Calculations on In2GaAl3N6 in Cm (-2.25% biaxial strain in the (001) plane, other dimensions held) with PBEsol yield a CBM effective mass of 0.22 mₑ.

With PBE, we obtain for C2Ge2NbSi3 in Cm, monoclinic a volume per atom of 15 A^3/atom.

Calculations on TiSi in Cmmm (+1.5% biaxial strain in the (001) plane) with r²SCAN yield a volume per atom of 15 A^3/atom.

Calculations on hcp lithium in P63/mmc, hexagonal (-2% uniaxial strain along [11-20]) with r2SCAN+rVV10 yield a volume per atom of 21 A^3/atom. In experiments on unstrained Li (P63/mmc), the volume is 21.34 Å³/atom (78 K, diffraction).

With PET-OMat-S (machine-learned potential), we obtain for cubic barium titanate a volume per atom of 13 A^3/atom. In the lab, BaTiO3 (Pm-3m) shows a volume of 13.14 Å³/atom (298 K, diffraction).

Calculations on zinc tin nitride in P-6m2, hexagonal with r2SCAN+D3(BJ) yield a volume per atom of 15 A^3/atom.

Calculations on ZrS2 in P42/nmc with PBE+D3(BJ) yield a lattice parameter along the a axis of 4.374 angstrom, a unit cell dimension c of 6.312 angstrom, a theoretical density of 4.272 g/cm³, a mean nearest-neighbour distance of 2.540 angstrom and a minimum nearest-neighbour distance for Zr of 2.540 angstrom. Experiment gives ZrS2 (phase not stated) a density of 3.87 g/cm³ (hexagonal).

With PBE, we obtain for Bi2NiO8Sn in C2/m, monoclinic a volume per atom of 14 A^3/atom.